ScAlCO (R-3m): calculated and measured properties

### Volume
| source | value | notes |
|---|---|---|
| rev-vdW-DF2 | 11.71 Å³/atom | calculated |
| SevenNet-l3i5 (machine-learned potential) | 11.8 Å³/atom | calculated |
| AFQMC on the volume (with the RPA's size correction) | 11.63 Å³/atom | calculated |
| HSE06 | 11.55 Å³/atom | calculated |
| LDA | 11.2 Å³/atom | calculated |
| optB86b-vdW | 11.63 Å³/atom | calculated |
| PBEsol | 11.49 Å³/atom | calculated |
| r2SCAN+D4 | 11.51 Å³/atom | calculated |
| MACE-MPA-0 (machine-learned potential) | 11.69 Å³/atom | calculated |
| r2SCAN+rVV10 | 11.55 Å³/atom | calculated |
| SOGGA11 | 11.84 Å³/atom | calculated |
| r²SCAN | 11.6 Å³/atom | calculated |
| PBE0 | 11.54 Å³/atom | calculated |
| SevenNet-0 (machine-learned potential) | 11.79 Å³/atom | calculated |
| measured | 11.55 Å³/atom | 293 K, diffraction |

### Lattice constant a
| source | value | notes |
|---|---|---|
| HSE06 | 3.265 Å | calculated |
| r²SCAN | 3.274 Å | calculated |
| measured | 3.26 Å | 293 K, X-ray diffraction |

### Lattice constant c
| source | value | notes |
|---|---|---|
| r²SCAN | 30.11 Å | calculated |
| HSE06 | 30.03 Å | calculated |
| measured | 30.116 Å | 293 K, diffraction |